Al3RhMg2 (R-3m), at p = 10 GPa
functional: DFT (r2SCAN)
volume: 15.3 Å^3/atom

Li2ThAs2 (P-3m1)
functional: DFT (r2SCAN)
volume: 22.4 Å^3/atom

Sc2GaN3 (Amm2)
functional: DFT (r2SCAN)
volume: 12.7 Å^3/atom

Cu4Ag3Ni (P2/m)
functional: SevenNet-0 (machine-learned potential)
volume: 14.1 Å^3/atom

Hf2PdN (Cmcm), +2% uniaxial strain along [100]
functional: DFT (PBEsol)
volume: 14.8 Å^3/atom

C10H4F2O2S (Pnma), at p = 3 GPa
functional: HSE06+D3
volume: 9.8 Å^3/atom
expt.: C10H4F2O2S (Pnma) at ambient pressure: volume 11.22 Å³/atom (120 K, diffraction)

Bi2S3 (R-3m), at p = 2 GPa
functional: DFT (PBEsol)
volume: 22.5 Å^3/atom
expt.: Bi2S3 (Pnma) at ambient pressure: volume 24.91 Å³/atom (diffraction)

Fe6MnGe (P-6m2), ε_[11-20] = +3.6%, uniaxial
functional: DFT (PBEsol)
remark: doubtful
volume: 11.0 Å^3/atom

SnInO3 (P-31m), -2.4% (0001) biaxial strain
functional: DFT (r2SCAN)
volume: 16.8 Å^3/atom

Na4GaCl5 (C2/m)
functional: DFT (PBEsol)
volume: 22.7 Å^3/atom

NaKPH (P3m1), ε_[11-20] = +3%, uniaxial
functional: hybrid DFT (HSE06)
volume: 23.7 Å^3/atom

Sn2CoLa6 (P-62m)
functional: DFT (r2SCAN)
volume: 30.8 Å^3/atom

Pb4S3Te (Cmmm)
functional: PET-MAD-S 1.6 (machine-learned potential)
volume: 28.8 Å^3/atom

NiCo2Zr2 (Immm), +1.6% (001) biaxial strain
functional: DFT (PBEsol)
volume: 14.8 Å^3/atom

Ga3CuLa (I4mm), ε_[110] = +2%, uniaxial
functional: WC
volume: 19.0 Å^3/atom
expt.: unstrained Ga3CuLa (I4mm): volume 19.17 Å³/atom (293 K, diffraction)

Cd4GeSiO8 (P2/m), +2.4% (010) biaxial strain
functional: DFT (PBEsol)
volume: 11.5 Å^3/atom

Rb2SiH6 (Fm-3m)
functional: DFT (PBEsol)
volume: 14.0 Å^3/atom

PtCo2Mo (P4/mmm)
functional: SevenNet-0 (machine-learned potential)
volume: 12.9 Å^3/atom

Cd5BeSe6 (P3m1)
functional: SevenNet-l3i5 (machine-learned potential)
volume: 28.0 Å^3/atom

AgLa5Se8 (I-4)
functional: PET-MAD-S 1.6 (machine-learned potential)
volume: 26.8 Å^3/atom

SnPt6Co (P4/mmm)
functional: N12
volume: 15.2 Å^3/atom

Cd6Na3Rb3AsP5 (P31m)
functional: DFT (r2SCAN)
volume: 26.1 Å^3/atom

Pt3Pd3V2 (Pmmm)
functional: DFT (PBEsol)
volume: 14.2 Å^3/atom

NiLaAs2 (P4/nmm), +1% (001) biaxial strain
functional: DFT (r2SCAN)
volume: 20.6 Å^3/atom

Ta3Nb2Rh (P4/mmm)
functional: DFT (r2SCAN)
volume: 17.3 Å^3/atom

PbBPO5 (P3121), at p = 6 GPa
functional: DFT (PBEsol)
volume: 11.3 Å^3/atom
expt.: PbBPO5 (P3121) at ambient pressure: volume 11.55 Å³/atom (diffraction)

C6H7FO3 (P1), at p = 2 GPa
functional: PET-OMat-S+D3(BJ) (machine-learned potential)
volume: 7.5 Å^3/atom
expt.: C6H7FO3 (P1) at ambient pressure: volume 8.39 Å³/atom (150 K, diffraction)

TaZr2S5Te (Cm), +1% (001) biaxial strain
functional: r2SCAN+D3(BJ)
volume: 23.6 Å^3/atom

Sr4Ag3Sn (Pmm2), +3% biaxial strain in the (001) plane
functional: DFT (r2SCAN)
volume: 33.8 Å^3/atom

SnIn2Hf5 (I4/mmm)
functional: SevenNet-l3i5 (machine-learned potential)
volume: 21.9 Å^3/atom

Ni3CoMgO8 (R-3m), -1.5% (11-20) biaxial strain
functional: hybrid DFT (HSE06)
volume: 9.8 Å^3/atom

S (P3221), +3% biaxial strain in the (11-20) plane
functional: rev-vdW-DF2
remark: doubtful: it relaxed to a cell whose proportions differ from the given one's by over 8%
volume: 24.7 Å^3/atom
expt.: unstrained S (Fddd): volume 25.32 Å³/atom (diffraction)